AgC3O4N (Pbca): calculated and measured properties

Volume: calculated: r2SCAN meta-GGA 11.28 Å³/atom | lab: 11.30 Å³/atom (293 K, diffraction)